Computed values

| formula | space group | method | remark | calculated E_g [eV] | expt. |
|---|---|---|---|---|---|
| LuPtN | #216 | HSE | - | 0.0 | - |
| ordered CsIn0.5Ga0.5Te2 | #121 | HSE | - | 1.8 | - |
| calcium gallate (CaGa2O4) | #63 | HSE | - | 4.3 | - |
| sillenite bismuth silicon oxide | - | HSE | - | 3.7 | band gap 3.25 eV (single crystal, spectroscopic ellipsometry) |
| chalcopyrite zinc tin nitride | - | HSE | - | 1.2 | - |
| Sr2HgWO6 | #14 | SCAN | - | 2.2 | - |
| Sr3Cd3Sb4 | I-43d | HSE | - | 1.0 | - |
| NaPrSnSe3 | #44 | r2SCAN+rVV10 | 4f levels left out | 1.4 | - |
| dysprosium(III) sulfide (Dy2S3) | #62 | HSE | 4f levels left out | 1.5 | band gap 1.77 eV (orthorhombic) |
| Ni3Ga2Ge | #187 | GGA-PBEsol | - | 0.0 | - |
| NdIrTe | F-43m | HSE | 4f levels left out | 0.3 | - |
| Sr4HgSi | #107 | r²SCAN | - | 0.0 | - |
| GeSbTe3 | #162 | HSE | - | 0.7 | - |
| GaAsS3 | Cmc21 | HSE | - | 2.0 | - |
| InGa2Sb3 | #9 | HSE | - | 0.7 | - |
| ordered Sn0.75Ge0.25Te | #160 | HSE | - | 0.6 | - |
| TiSnWO6 | P21/c | HSE | - | 2.1 | - |
| thallium antimony telluride (TlSbTe2) | #166 | HSE | - | 0.3 | - |
| monoclinic lithium metavanadate | - | HSE | - | 4.6 | band gap 3.1 eV (powder, 295 K, diffuse reflectance) |
| TaW4TcS12 | Pmmn | HSE06+D3 | - | 1.1 | - |
| Mg7NiO8 | #123 | r2SCAN+U | - | 4.1 | - |
| Mg5ZnSb4 | I212121 | HSE | - | 1.3 | - |
| MgAuInS3 | #160 | HSEsol | - | 2.5 | - |
| MoO2 | P63/mmc | HSE | - | 1.2 | - |